zinc blende GaN with Lu on 25% of the cation sites, stress-free, one quasi-random Ga36Lu12N48 cell by DFT (r2SCAN) (remark: not checked against measurements) => a lattice parameter 4.651 Å
rock salt AlN with Ca on 8.33% of the cation sites and Si on 8.33% of the cation sites, stress-free, one quasi-random Al40Ca4Si4N48 cell by DFT (r2SCAN) (remark: not checked against measurements) => a lattice parameter 4.105 Å
LuNiC2 [Amm2], axes a < b < c by DFT (r2SCAN) (remark: the lattice has imaginary phonons at 295 K in one or more functionals) => unit-cell parameter a 3.461 Å, b-axis lattice constant 4.456 Å, c-axis length 5.923 Å; vs experiment: a = 3.447, b = 4.473, c = 5.979 Å (orthorhombic CeNiC2-type, Amm2 setting, powder XRD, on the paper's own axes)
zinc blende Al0.75Sc0.25N with Gd on 8.33% of the cation sites, stress-free, one quasi-random Al32Sc12Gd4N48 cell by DFT-PBEsol (remark: not checked against measurements) => a lattice parameter 4.567 Å
scandium-doped AlN, hexagonal BN-like polymorph with planarity enforced, 8.33% cation-site doping, clamped to the wurtzite phase's (0001) plane at +2% biaxial strain, one quasi-random Al44Sc4N48 cell by DFT-PBEsol (remark: not checked against measurements) => a lattice parameter 3.213 Å, unit-cell parameter c 4.320 Å
cation-deficient wurtzite Zn0.67Mg0.33O with 6.25% of cation sites vacant to compensate La on 12.5% of cation sites, stress-free, one quasi-random Zn23Mg16La6O48 cell by DFT-PBEsol (remark: not checked against measurements) => a lattice parameter 3.333 Å, unit-cell parameter c 5.144 Å
wurtzite Al0.75Sc0.25N alloyed with Gd at 4.17% of the cation sites, stress-free, one quasi-random Al34Sc12Gd2N48 cell by DFT (r2SCAN) (remark: not checked against measurements) => a lattice parameter 3.253 Å, unit-cell parameter c 5.048 Å
perovskite BaTiO3, (110) film at 0% biaxial strain, space group R3m, pseudocubic axes a ≤ b by r²SCAN+rVV10 (remark: not checked against measurements) => unit cell parameter a 4.008 Å, b lattice parameter 4.008 Å, c-axis length 4.006 Å, V/f.u. 64.36 Å³, average bond angle at the anions bridging octahedra 172.2 °, maximum deviation of the cell angles from 90° 0.2 °
scandium-doped GaN, hexagonal BN-like polymorph with planarity enforced, 29.2% cation-site doping, stress-free, one quasi-random Ga34Sc14N48 cell by DFT (LDA) => a lattice parameter 3.406 Å, unit-cell parameter c 4.503 Å
(Ca, Ge) co-doped layered hexagonal AlN with 12.5% Ca and 12.5% Ge on the cation sites, layers held flat, stress-free, one quasi-random Al36Ca6Ge6N48 cell by DFT-PBEsol (remark: not checked against measurements) => a lattice parameter 3.387 Å, unit-cell parameter c 4.282 Å
layered hexagonal (held flat) GaN with Er on 41.7% of the cation sites, stress-free, one quasi-random Ga28Er20N48 cell by DFT (r2SCAN) (remark: not checked against measurements) => a lattice parameter 3.608 Å, unit-cell parameter c 4.786 Å
Zn-W co-doped wurtzite AlN with 25% Zn and 8.33% W on the cation sites, stress-free, one quasi-random Al32Zn12W4N48 cell by hybrid DFT (HSE06) (remark: not checked against measurements) => a lattice parameter 3.181 Å, unit-cell parameter c 5.081 Å
wurtzite GaN alloyed with In at 16.7% of the cation sites, (0001) film at -3% biaxial strain, one quasi-random Ga40In8N48 cell by DFT (r2SCAN) (remark: not checked against measurements) => a lattice parameter 3.147 Å, unit-cell parameter c 5.357 Å
lutetium-doped Al0.83Sc0.17N, hexagonal BN-like polymorph with planarity enforced, 8.33% cation-site doping, stress-free, one quasi-random Al36Sc8Lu4N48 cell by DFT (LDA) (remark: not checked against measurements) => a lattice parameter 3.389 Å, unit-cell parameter c 4.240 Å
scandium-doped AlN, hexagonal BN-like polymorph with planarity enforced, 16.7% cation-site doping, clamped to the wurtzite phase's (0001) plane at -1% biaxial strain, one quasi-random Al40Sc8N48 cell by r²SCAN+rVV10 (remark: not checked against measurements) => a lattice parameter 3.148 Å, unit-cell parameter c 4.496 Å
polar orthorhombic (Pca21) Hf0.5Zr0.5O2 with Ca on 6.25% of the cation sites and Nb on 12.5% of the cation sites, stress-free, one quasi-random Hf13Zr13Nb4Ca2O64 cell by r²SCAN+rVV10 (remark: not checked against measurements) => a lattice parameter 5.256 Å, unit-cell parameter b 5.033 Å, unit-cell parameter c 5.070 Å